## Sn$_{2}$Si$_{3}$Ge$_{3}$ [Pm]
PET-OMat-S (machine-learned potential) results
mean atomic volume: 25 A^3/atom

## hcp calcium [P6$_{3}$/mmc]
PET-OMAD-S (machine-learned potential) results
mean atomic volume: 41 A^3/atom
measured: Ca (Fm-3m): volume 43.93 Å³/atom (298 K, diffraction)

## In$_{2}$Ga$_{3}$NAs$_{4}$ [R3m]
GGA-PBEsol results
mean atomic volume: 22 A^3/atom

## Sr$_{2}$SnI$_{6}$ [C2/m], +3% biaxial strain in the (001) plane
DFT-LDA results
mean atomic volume: 42 A^3/atom

## Pt5S3Se5Te2 [P3m1], at 2 GPa
rVV10 results
mean atomic volume: 21 A^3/atom

## K2CaIBr3 [Cm], +2% uniaxial strain along [010]
GGA-PBEsol results
mean atomic volume: 34 A^3/atom

## BaCaNi$_{2}$Ru$_{2}$Ge$_{4}$ [C222]
MACE-MPA-0 (machine-learned potential) results
mean atomic volume: 19 A^3/atom

## Ba$_{2}$GaNbO$_{6}$ [Fm$\bar{3}$m]
r²SCAN results
mean atomic volume: 13 A^3/atom

## KAgF2 [P63/mmc]
PET-OMat-S (machine-learned potential) results
mean atomic volume: 17 A^3/atom

## antiperovskite Ba$_{3}$SnO
AM05 results
mean atomic volume: 32 A^3/atom
measured: volume 32.34 Å³/atom (diffraction)

## La$_{3}$YSe$_{6}$ [P3m1]
GGA-PBEsol results
mean atomic volume: 28 A^3/atom

## Zn$_{3}$CdAl$_{2}$P$_{2}$N$_{8}$ [P1]
HISS results
mean atomic volume: 11 A^3/atom

## K$_{2}$ZnSe$_{2}$ [Immm]
r²SCAN results
mean atomic volume: 28 A^3/atom

## La$_{3}$Zn$_{2}$Si [P4/mmm]
SevenNet-l3i5 (machine-learned potential) results
mean atomic volume: 26 A^3/atom

## Ga2Al2BAs5 [R3m], +1% biaxial strain in the (10-10) plane
HSE results
mean atomic volume: 21 A^3/atom

## 2H-YCuO$_{2}$, -0.5% biaxial strain in the (0001) plane
r²SCAN results
mean atomic volume: 15 A^3/atom